Calculated properties

Task: estimate the r2SCAN result for Pd2TeSeS2 (P1) (+0.5% biaxial strain in the (001) plane).
Answer: mean atomic volume 23.1 Å³/atom

Q: What does Stillinger-Weber (force field) give for Hg5Se3Te2 (Imm2) (at 4 GPa)?
A: The mean atomic volume is 28.1 Å³/atom.

Task: estimate the PET-OMAD-S (machine-learned potential) result for Ba2Si3O8 (P21).
Answer: mean atomic volume 15.6 Å³/atom
In experiments on it, the volume is 15.67 Å³/atom (diffraction).

Task: estimate the PET-OMAD-S (machine-learned potential) result for HfMoO5 (Amm2) (at 2 GPa).
Answer: mean atomic volume 13.8 Å³/atom

Task: estimate the HSE06+D3 result for Xe (Fm-3m).
Answer: mean atomic volume 71.9 Å³/atom

Task: estimate the SevenNet-0+D3(BJ) (machine-learned potential) result for TeI4 (I41/amd) (-1.2% biaxial strain in the (001) plane).
Answer: mean atomic volume 40.7 Å³/atom

Task: estimate the PBEsol result for Zn2Rh3 (R-3m, rhombohedral).
Answer: mean atomic volume 13.6 Å³/atom

Task: estimate the HISS result for IrNb5 (C2/m, monoclinic).
Answer: mean atomic volume 17.0 Å³/atom

Task: estimate the BEEF-vdW result for InIr2Y (P6_3/mmc, hexagonal).
Answer: mean atomic volume 20.3 Å³/atom

Task: estimate the PET-OMat-S (machine-learned potential) result for WTl2OF5 (I4mm).
Answer: mean atomic volume 20.7 Å³/atom

Q: What does PBEsol give for CrWO6 (P4/nmm, tetragonal) (under 10 GPa)?
A: The mean atomic volume is 12.4 Å³/atom.

Task: estimate the HSE06 result for YbLiTe2 (R-3m, rhombohedral).
Answer: mean atomic volume 27.6 Å³/atom

Task: estimate the r2SCAN result for SnGe11Si2 (R3m, rhombohedral) (under 4 GPa).
Answer: mean atomic volume 22.0 Å³/atom

Q: What does HSE06+D3 give for C3H3BrN2O3 (P21/m)?
A: The mean atomic volume is 12.3 Å³/atom.

Q: What does PET-OMat-S (machine-learned potential) give for tetragonal InTe (I4/mcm, tetragonal) (-1.6% (100) biaxial strain)?
A: The mean atomic volume is 33.2 Å³/atom.
As measured, unstrained InTe (Fm-3m) has a volume of 29.22 Å³/atom (diffraction).

Q: What does r2SCAN give for PdSr2O3 (Immm, orthorhombic)?
A: The mean atomic volume is 15.2 Å³/atom.
As measured, it has a volume of 15.05 Å³/atom (diffraction).

Q: What does PET-OMat-S (machine-learned potential) give for WMoHfN3 (Imm2, orthorhombic)?
A: The mean atomic volume is 11.3 Å³/atom.

Q: What does PBEsol give for Sn4SiCGe4 (P1) (at 2 GPa)?
A: The mean atomic volume is 23.1 Å³/atom.

Q: What does PET-OMat-S (machine-learned potential) give for Co4N (Pm-3m, cubic) (under 4 GPa)?
A: The mean atomic volume is 10.1 Å³/atom.

Q: What does r2SCAN give for AuMo2Se4 (Fd-3m, cubic) (remark: not the ground state)?
A: The mean atomic volume is 23.1 Å³/atom.

Task: estimate the HSE06 result for Ca4SrBaP2As2 (I4mm, tetragonal).
Answer: mean atomic volume 35.4 Å³/atom

Task: estimate the SevenNet-l3i5 (machine-learned potential) result for Pd5Pt2 (C2/m, monoclinic) (+2% (001) biaxial strain).
Answer: mean atomic volume 15.7 Å³/atom

Task: estimate the SG4 result for PdNi3Au3In5 (P3m1).
Answer: mean atomic volume 18.6 Å³/atom

Task: estimate the PBEsol result for Al3GaIn3P7 (R3m, rhombohedral).
Answer: mean atomic volume 22.4 Å³/atom